| compound | symmetry | system | theory | remark | result | measured |
|---|---|---|---|---|---|---|
| PtSb2 | Pa-3 | on the lattice of AuSb2 | DFT-LDA | - | average nearest-neighbor distance ⟨d_NN⟩ 2.747 Å; mean bond length between the Pt site and its 6 nearest neighbours 2.747 Å | - |
| hexagonal Zn2PF | P-6m2 | - | GGA-PBEsol | - | calculated energy gap 0.00 eV | - |
| tetragonal ordered Al0.5Ga0.5P | P-4m2 | -2.25% uniaxial strain parallel to [110] | PET-OMAD-S (machine-learned potential) | - | lowest ω_opt(Γ) (< 0 if imaginary) 108.1 cm^-1 | - |
| thortveitite-type Mn2P2O7 | C2/m | (100)-plane biaxial strain: -0.5% | DFT-LDA | - | distance from manganese to the furthest atom in its first coordination sphere 2.248 Å; lattice strain perpendicular to the (100) planes 0.419 % | - |
| orthorhombic Sn4Ag3 | Amm2 | - | GGA-PBE | - | V/N 23.6 A^3/atom | - |
| trigonal TaSi5C4Ge2 | P3m1 | - | SevenNet-0 (machine-learned potential) | - | ΔH_f 0.10 eV atom⁻¹ | - |
| 8H-ZnS | - | (0001)-plane biaxial strain: -3% | GGA-PBEsol | - | calculated energy gap 1.92 eV | unstrained ZnS (8H, P63mc): band gap 3.83 eV |
| LuTaO4 | P-4m2 | at 4.5 GPa | PET-OMAD-S (machine-learned potential) | - | V/N 10.7 A^3/atom | LuTaO4 (P2/c) at ambient pressure: volume 11.92 Å³/atom (diffraction) |
| orthorhombic CrZnK2F7 | Imma | - | PBE+U | - | cell parameter a 7.621 Å; b-axis length 10.75 Å; c 8.105 Å | - |
| trigonal ordered Ge0.75Si0.25 | P3m1 | - | GGA-PBE | - | calculated energy gap 0.30 eV | - |
| tetragonal Pt3Ir3Ti2B2 | P4mm | 12 GPa | r²SCAN+SOC | - | D(E) averaged from about 0.2 eV below to about 0.2 eV above E_F 0.456 states/eV per atom | - |
| SnGeTe2 | Pmn21 | - | rVV10 | - | cell parameter a 4.400 Å; b-axis length 12.26 Å; c 4.747 Å; density ρ 5.792 g/cc; average nearest-neighbor distance ⟨d_NN⟩ 2.912 Å; shortest Te–neighbor distance in the first coordination shell 2.807 Å | - |
| MoSi2-type Al2Os | - | +1.6% biaxial strain in (001), no Poisson relaxation | PET-OMAD-S (machine-learned potential) | - | lowest ω_opt(Γ) (< 0 if imaginary) 231.8 cm^-1 | - |
| rock-salt ScN | Fm-3m | - | rev-vdW-DF2 | - | D(E) averaged from about 0.2 eV below to about 0.2 eV above E_F 0.024 states/eV per atom; Hill shear modulus 163.9 GPa; Hill Young's modulus E_H 389.6 GPa; elastic tensor component C11 419.6 GPa; elastic tensor component C12 103.0 GPa; elastic tensor component C44 167.7 GPa | - |
| CuTaO3 | Cmcm | - | PW91 | doubtful: it relaxed to a cell whose proportions differ from the given one's by over 8% | ΔH_f -2.01 eV atom⁻¹ | - |
| tetragonal Zr2SrBaO6 | P4/mmm | applied [100]–[001] shear of +1.8% | rigid-ion Morse (force field) | - | E(ε) − E(0) 1.119 meV atom⁻¹; shear stress τ 1.367 GPa | - |